| Crystal | Space group | System | Method | Remark | Result | experiment |
|---|---|---|---|---|---|---|
| tetragonal SrHfO3 | I4/mcm | - | evGW0@r²SCAN | - | calculated maximum bandgap in the neighbourhood of the Fermi energy 6.176 eV; calculated gap between the highest occupied and lowest unoccupied levels 6.176 eV | SrHfO3 (cubic perovskite, Pm-3m): band gap = 6.1 eV |
| Ga2S2Te | I4_1md | substitutional Ir impurity at the Ga site (IrGa), substitution level 1/12 | PBEsol | - | calculated maximum bandgap in the neighbourhood of the Fermi energy 0.536 eV; calculated gap between the highest occupied and lowest unoccupied levels 0.285 eV | - |
| hexagonal gadolinium oxide | P-3m1 | - | RS-DDH | - | calculated maximum bandgap in the neighbourhood of the Fermi energy 5.619 eV; calculated gap between the highest occupied and lowest unoccupied levels 5.619 eV; maximum spin magnetic moment on a single atom 6.913 μ_B | Gd2O3 (Ia-3): band gap = 5.3 eV (approximate) |
| arsenic pentasulfide | C2/c | substitutional P impurity at the As site (PAs), substitution level 1/8 | HSE06+D3(BJ) | - | calculated maximum bandgap in the neighbourhood of the Fermi energy 2.191 eV; calculated gap between the highest occupied and lowest unoccupied levels 2.191 eV | undoped As2S5 (amorphous): optical gap = 2.2 eV (optical absorption edge) |
| AgVO3 | P1 | Ta substituting for V (site 3 of 4), 1 in 8 | SCAN0 | - | calculated maximum bandgap in the neighbourhood of the Fermi energy 3.610 eV; calculated gap between the highest occupied and lowest unoccupied levels 3.610 eV | - |
| CsAlCl4 | Pnma | neutral Cl vacancy (site 1 of 3), 24-atom cell | HSE06 | - | calculated maximum bandgap in the neighbourhood of the Fermi energy 3.217 eV; calculated gap between the highest occupied and lowest unoccupied levels 2.274 eV; total spin moment m_s of the cell 1 μ_B; maximum spin magnetic moment on a single atom 0.218 μ_B | - |
| Ga2Te5 | I4/m | Lu substituting for Te (4-fold site), 1 in 20 | HSE06 | - | calculated maximum bandgap in the neighbourhood of the Fermi energy 1.244 eV; calculated gap between the highest occupied and lowest unoccupied levels 0.000 eV | Ga2Te5 (I4/m): smallest direct gap = 1.36 eV (film, optical absorption corrected for scattering) |
| Zr3GeO8 | I-42m | substitutional Fe impurity at the Ge site (FeGe), substitution level 1/4 | r²SCANh | - | calculated maximum bandgap in the neighbourhood of the Fermi energy 1.886 eV; calculated gap between the highest occupied and lowest unoccupied levels 1.886 eV; total spin moment m_s of the cell 4 μ_B; maximum spin magnetic moment on a single atom 3.301 μ_B | - |
| ZnPVO5 | C2/c | - | HSE06 | - | calculated maximum bandgap in the neighbourhood of the Fermi energy 2.635 eV; calculated gap between the highest occupied and lowest unoccupied levels 2.635 eV; maximum spin magnetic moment on a single atom 1.627 μ_B | - |
| K2Hg2SO3Cl4 | P2_1/m | - | DD-r²SCANH | - | calculated maximum bandgap in the neighbourhood of the Fermi energy 5.014 eV; calculated gap between the highest occupied and lowest unoccupied levels 5.014 eV | - |
| sillimanite (Al2SiO5) | - | substitutional Mn impurity at the Al site (MnAl) (6-fold site), substitution level 1/8 | HSE06 | - | calculated maximum bandgap in the neighbourhood of the Fermi energy 3.340 eV; calculated gap between the highest occupied and lowest unoccupied levels 3.340 eV; total spin moment m_s of the cell 4 μ_B; maximum spin magnetic moment on a single atom 3.489 μ_B | undoped Al2SiO5 (Pnma): band gap = 9.1 eV (single crystal, XPS valence edge plus core-level electron energy loss onset) |
| potassium silver chloride (KAgCl3) | C2/c | - | HSE06 | - | calculated maximum bandgap in the neighbourhood of the Fermi energy 3.287 eV; calculated gap between the highest occupied and lowest unoccupied levels 0.000 eV | - |
| silver tetrachloroaurate | - | neutral Cl on the Au site (ClAu) in a sheet, 36-atom supercell | HISS | - | calculated maximum bandgap in the neighbourhood of the Fermi energy 3.048 eV; calculated gap between the highest occupied and lowest unoccupied levels 3.048 eV | - |
| Ag2CdGeS4 | Pmn2_1 | substitutional Pb impurity at the Ge site (PbGe), substitution level 1/4 | LDA | doubtful | calculated maximum bandgap in the neighbourhood of the Fermi energy 0.360 eV | undoped Ag2CdGeS4 (orthorhombic, Pna2_1, Pna21): band gap = 2.32 eV |
| lead tin sulfide (Pb3SnS4) | P2_1/m | neutral Pb vacancy (VPb) (site 3 of 3), 32-atom supercell | r²SCAN | - | calculated maximum bandgap in the neighbourhood of the Fermi energy 0.627 eV; calculated gap between the highest occupied and lowest unoccupied levels 0.627 eV | - |
| Ge3Si | Pmm2 | P substituting for Ge (next to 4 Ge), 1 in 24 | HSE06 | - | calculated maximum bandgap in the neighbourhood of the Fermi energy 0.558 eV; calculated gap between the highest occupied and lowest unoccupied levels 0.000 eV | - |
| potassium manganese bromide (K4MnBr6) | R-3c | - | vdW-DF2 | - | calculated maximum bandgap in the neighbourhood of the Fermi energy 1.867 eV; calculated gap between the highest occupied and lowest unoccupied levels 1.867 eV | - |
| ordered AlAs0.5Sb0.5 | Pm | - | PBEsol | - | calculated maximum bandgap in the neighbourhood of the Fermi energy 0.576 eV; calculated gap between the highest occupied and lowest unoccupied levels 0.576 eV | - |
| Tl4Br3At | Cmmm | - | PBEsol | - | calculated maximum bandgap in the neighbourhood of the Fermi energy 1.515 eV; calculated gap between the highest occupied and lowest unoccupied levels 1.515 eV | - |
| magnesium cadmium zinc selenide (Mg3Cd3Zn2Se8) | P-4 | - | HSE06 | - | calculated maximum bandgap in the neighbourhood of the Fermi energy 2.410 eV; calculated gap between the highest occupied and lowest unoccupied levels 2.410 eV | - |
| gallium telluride (Ga7Te10) | R32 | substitutional Mo impurity at the Te site (MoTe) (site 2 of 5), substitution level 1/20 | LDA | - | calculated maximum bandgap in the neighbourhood of the Fermi energy 0.603 eV; calculated gap between the highest occupied and lowest unoccupied levels 0.603 eV | - |
| 3C-silicon carbide | F-43m | substitutional Br impurity at the C site (BrC), 12.5% Br-doped | HSE06 | - | calculated maximum bandgap in the neighbourhood of the Fermi energy 1.673 eV; calculated gap between the highest occupied and lowest unoccupied levels 0.000 eV | undoped SiC (3C, F-43m): band gap = 2.3 eV (indirect) |
| Ba2InSbSe5 | P2_1 | substitutional Al impurity at the In site (AlIn), 25% Al-doped | HISS | doubtful: the cells may differ in a second way, such as a distortion that only some of them made, so their differences needn't come from the stated change | calculated maximum bandgap in the neighbourhood of the Fermi energy 1.685 eV; calculated gap between the highest occupied and lowest unoccupied levels 1.685 eV | undoped Ba2InSbSe5 (orthorhombic): band gap = 1.92 eV |
| indium gallium aluminum phosphide (In2GaAlP4) | Pm | neutral In vacancy (VIn) (site 2 of 4), 32-atom supercell | PBEsol+D3(BJ) | - | calculated maximum bandgap in the neighbourhood of the Fermi energy 1.002 eV; calculated gap between the highest occupied and lowest unoccupied levels 0.000 eV | undoped Al0.25Ga0.25In0.5P (alloy, F-43m): band gap = 2.25 eV (disordered alloy, at direct-indirect crossover composition) |
| Hf3ZrS6Se2 | Pm | - | LDA | - | calculated maximum bandgap in the neighbourhood of the Fermi energy 0.609 eV; calculated gap between the highest occupied and lowest unoccupied levels 0.609 eV | - |
| WMo3S4Se4 | P-6m2 | - | DD-PBE0 | - | calculated maximum bandgap in the neighbourhood of the Fermi energy 1.048 eV; calculated gap between the highest occupied and lowest unoccupied levels 1.048 eV | - |
| CuBiIn4Se8 | R3m | neutral In vacancy (4-fold site), 28-atom cell | HISS | doubtful: the moment doesn't fit the electron count, so bands are partly filled on this k-mesh | calculated maximum bandgap in the neighbourhood of the Fermi energy 0.766 eV; calculated gap between the highest occupied and lowest unoccupied levels 0.000 eV; total spin moment m_s of the cell 1.25 μ_B; maximum spin magnetic moment on a single atom 0.125 μ_B | - |
| tetragonal yttrium niobate | - | substitutional Te impurity at the Nb site (TeNb), 25% Te-doped | LDA | doubtful: a reported test of magnetic order or of stability may not show what is said of it | calculated maximum bandgap in the neighbourhood of the Fermi energy 1.770 eV; calculated gap between the highest occupied and lowest unoccupied levels 0.112 eV | undoped YNbO4 (monoclinic fergusonite, C2/c): band gap = 4.55 eV (powder, UV-vis diffuse reflectance) |
| MgCdSTe | R3m | - | HISS | - | calculated maximum bandgap in the neighbourhood of the Fermi energy 1.526 eV; calculated gap between the highest occupied and lowest unoccupied levels 1.526 eV | - |
| BaH2I2O7 | C2/c | - | mBEEF | - | calculated maximum bandgap in the neighbourhood of the Fermi energy 4.354 eV; calculated gap between the highest occupied and lowest unoccupied levels 4.354 eV | - |
| InMoO4F | C2/m | substitutional vanadium impurity at the Mo site, substitution level 1/4 | r²SCAN+D3(BJ) | doubtful: it relaxed to a cell whose proportions differ from the given one's by over 8% | calculated maximum bandgap in the neighbourhood of the Fermi energy 3.496 eV; calculated gap between the highest occupied and lowest unoccupied levels 0.450 eV | - |
| mercury indium sulfide | I4_1/amd | - | r²SCAN+D3(BJ)-ATM | - | calculated maximum bandgap in the neighbourhood of the Fermi energy 0.995 eV; calculated gap between the highest occupied and lowest unoccupied levels 0.995 eV | HgIn2S4 (Fd-3m): band gap = 1.64 eV (300 K, optical transmission) |